Calculations on Ba2F6Mg (space group I4/mmm, #139) with DFT-HSE06 yield a calculated minimum direct energy gap of 9.03 eV.
Calculations on AgCuPtSbSc3Sn2 (space group P3m1, #156) with DFT-r2SCAN yield a calculated band gap of 0.06 eV.
With DFT-HSE06, we obtain for Br2Sr3Te2 (space group R-3m, #166) a calculated minimum direct energy gap of 3.78 eV.
With r²SCAN+rVV10, we obtain for As8In2Mg3Sn3 (space group P-42m, #111) a magnetization M of 0.00 μB/atom.
Calculations on Na2SeS4 (space group C2/c) with HSE06+D3 yield a ΔE_f of -0.59 eV/atom.
Calculations on delafossite CoCuO2 with DFT-r2SCAN yield a magnetization M of 0.00 μB/atom.
With r²SCAN+rVV10, we obtain for AlIn2Li3Te6(105) (space group I-42d, #122) an E_surf of 0.48 J m-2.
With DFT-r2SCAN, we obtain for the (10-1) surface of HfTa2C3 (space group C2/m) an E_vac − E_F of 3.33 eV.
With learned potential, on a structure that it relaxed and DFT didn't, we obtain for the (110) surface of Co2GaAl (space group Fm-3m) an E_ads of COOH (MLIP energy and geometry, no DFT relaxation) of -1.26 eV, an E_ads of HCOO (MLIP energy and geometry, no DFT relaxation) of -1.63 eV and a COOH adsorption energy minus HCOO adsorption energy from a machine learning potential on its own optimised structure without DFT reoptimisation of 0.37 eV.
Calculations on B2KNa2Pd6Sr (space group P6/mmm, #191) with DFT-r2SCAN yield a shear modulus G of 26 GPa and a Young's modulus (Y) of 68 GPa.
Calculations on the (010) surface of Cu2CdSnTe3Se (space group Cm) with DFT-r2SCAN (remark: on (010), next to Cu) yield a ΔE‡_diss(H2*, r²SCAN) of 0.76 eV, an activation barrier E_a for dissociative adsorption of H2(g) calculated with the r2SCAN functional of 0.69 eV and a DFT-r2SCAN transition-state energy for bond cleavage in H2 of 0.69 eV.
With DFT-r2SCAN, we obtain for Ni9Si(151) (space group Cmmm, #65) an E_surf of 2.05 J m-2.
With DFT-r2SCAN, we obtain for Ce4La12OTe31 (space group Cm, #8) an average volume per atom of 32.4 Å3/atom.
With the study of adsorption in HSE06+D4 (starting from r²SCAN's structures), we obtain for AsNiSc2(001) (space group Amm2, #38) an energy of adsorption of oxygen from D4-corrected HSE06 of -2.36 eV.
Calculations on O6PbV2 (space group C2/m, #12) with DFT-PBEsol yield a ΔE_f of -2.16 eV/atom. Experiment gives O6PbV2 (Pnma) a formation enthalpy of -1842 kJ/mol (room-temperature solution calorimetry).
Calculations on ClNbTe (space group C2/m, #12) with r²SCAN+D4 yield a bulk modulus B_0 of 30 GPa.